{"formula": "Zn₂PbGeAs₄", "sg": "I4̄, #82", "xc": "r2SCAN", "modulus of elasticity in shear [GPa]": 35, "E-modulus [GPa]": 88}
{"formula": "Sc-Mg compound Sc₅Mg₄", "sg": "I4/mmm, #139", "xc": "r2SCAN", "modulus of elasticity in shear [GPa]": 28, "E-modulus [GPa]": 70}
{"formula": "PbPo", "sg": "Fm-3m", "xc": "r2SCAN", "modulus of elasticity in shear [GPa]": 24, "E-modulus [GPa]": 60}
{"formula": "Ti₅GeSi₂", "sg": "I4/mcm, #140", "xc": "r2SCAN", "modulus of elasticity in shear [GPa]": 90, "E-modulus [GPa]": 223}
{"formula": "niobium selenide Nb₅Se₄", "sg": "I4/m, #87", "xc": "r²SCAN+rVV10", "modulus of elasticity in shear [GPa]": 56, "E-modulus [GPa]": 146}
{"formula": "niobium vanadium boride NbVB₃", "sg": "Cmcm, #63", "xc": "r2SCAN", "modulus of elasticity in shear [GPa]": 232, "E-modulus [GPa]": 550}
{"formula": "Re-Fe compound Re₃Fe", "sg": "P6₃/mmc, #194", "xc": "r2SCAN", "modulus of elasticity in shear [GPa]": 130, "E-modulus [GPa]": 344}
{"formula": "LaPd2Ga3", "sg": "P6/mmm", "xc": "PBEsol", "modulus of elasticity in shear [GPa]": 53, "E-modulus [GPa]": 138}
{"formula": "scandium indium sulfide Sc₃InS₆", "sg": "C2/c, #15", "xc": "r²SCAN+rVV10", "modulus of elasticity in shear [GPa]": 37, "E-modulus [GPa]": 91}
{"formula": "eta-MgZn₂", "sg": "P6₃/mmc, #194", "xc": "r²SCAN+rVV10", "modulus of elasticity in shear [GPa]": 44, "E-modulus [GPa]": 112, "measured": "shear modulus = 32.6 GPa (single crystal, Hill average of measured single-crystal elastic constants), Young's modulus = 68.65 GPa (hexagonal Laves, polycrystal)"}
{"formula": "Ti5CN4", "sg": "R-3m", "xc": "r2SCAN", "modulus of elasticity in shear [GPa]": 205, "E-modulus [GPa]": 497, "measured": "Ti5CN4 (alloy, Fm-3m): Young's modulus = 451 GPa (298 K, sound velocity)"}
{"formula": "silver zinc gallium sulfide AgZn₂GaS₄", "sg": "Pmn2₁, #31", "xc": "r2SCAN", "modulus of elasticity in shear [GPa]": 28, "E-modulus [GPa]": 75}
{"formula": "sodium palladium boride Na₂Pd₆B", "sg": "Fm3̄m, #225", "xc": "r2SCAN", "modulus of elasticity in shear [GPa]": 35, "E-modulus [GPa]": 97}
{"formula": "lanthanum bismuth oxide La₃BiO₇", "sg": "Cmcm, #63", "xc": "r²SCAN+rVV10", "modulus of elasticity in shear [GPa]": 65, "E-modulus [GPa]": 169}
{"formula": "zinc gold fluoride ZnAuF₅", "sg": "P1̄, #2", "xc": "r2SCAN", "modulus of elasticity in shear [GPa]": 20, "E-modulus [GPa]": 52}
{"formula": "samarium aluminum sulfide Sm₂AlS", "sg": "Cmcm, #63", "xc": "r2SCAN", "modulus of elasticity in shear [GPa]": 28, "E-modulus [GPa]": 74}
{"formula": "indium gallium arsenide In₇GaAs₈", "sg": "F4̄3m, #216", "xc": "r²SCAN+rVV10", "modulus of elasticity in shear [GPa]": 30, "E-modulus [GPa]": 77}
{"formula": "Cs₃BAsP", "sg": "Cc, #9", "xc": "r2SCAN", "modulus of elasticity in shear [GPa]": 7, "E-modulus [GPa]": 17}
{"formula": "Pd-Ag-Au compound Pd₂AgAu", "sg": "R3m, #160", "xc": "r2SCAN", "modulus of elasticity in shear [GPa]": 44, "E-modulus [GPa]": 122}
{"formula": "Sc₄As₃Se", "sg": "Cmmm, #65", "xc": "r2SCAN", "modulus of elasticity in shear [GPa]": 63, "E-modulus [GPa]": 154}
{"formula": "platinum cadmium silicide Pt₇CdSi₂", "sg": "I4/mmm, #139", "xc": "r2SCAN", "modulus of elasticity in shear [GPa]": 65, "E-modulus [GPa]": 178}
{"formula": "NbS₂BrCl", "sg": "P1̄, #2", "xc": "r²SCAN+rVV10", "modulus of elasticity in shear [GPa]": 16, "E-modulus [GPa]": 40}
{"formula": "HfFeSi", "sg": "Pnma", "xc": "r2SCAN", "modulus of elasticity in shear [GPa]": 104, "E-modulus [GPa]": 258}
{"formula": "V-Mo-Fe compound V₆Mo₅Fe", "sg": "Immm, #71", "xc": "r2SCAN", "modulus of elasticity in shear [GPa]": 82, "E-modulus [GPa]": 218}
{"formula": "AgZnInSe3", "sg": "C2221", "xc": "r²SCAN+rVV10", "modulus of elasticity in shear [GPa]": 17, "E-modulus [GPa]": 46}
{"formula": "calcium tantalum nitride CaTaN₂", "sg": "R3̄m, #166", "xc": "r2SCAN", "modulus of elasticity in shear [GPa]": 157.7, "E-modulus [GPa]": 380}
{"formula": "Hf₂SiN", "sg": "P6₃/mmc, #194", "xc": "r2SCAN", "modulus of elasticity in shear [GPa]": 100, "E-modulus [GPa]": 255}
{"formula": "Be₄Te₃Se", "sg": "P4̄m2, #115", "xc": "r2SCAN", "modulus of elasticity in shear [GPa]": 45, "E-modulus [GPa]": 110}
{"formula": "Ba(BF4)2", "sg": "C2/m", "xc": "r2SCAN", "modulus of elasticity in shear [GPa]": 15, "E-modulus [GPa]": 41}
{"formula": "Gd₃NSe₃", "sg": "Pnma, #62", "xc": "r2SCAN", "modulus of elasticity in shear [GPa]": 31, "E-modulus [GPa]": 81}
{"formula": "Ca-Y-Zn compound Ca₃YZn₄", "sg": "P4/mmm, #123", "xc": "r2SCAN", "modulus of elasticity in shear [GPa]": 29, "E-modulus [GPa]": 70}
{"formula": "samarium thorium nitride SmTh₃N₄", "sg": "Pm3̄m, #221", "xc": "r2SCAN", "modulus of elasticity in shear [GPa]": 94, "E-modulus [GPa]": 241}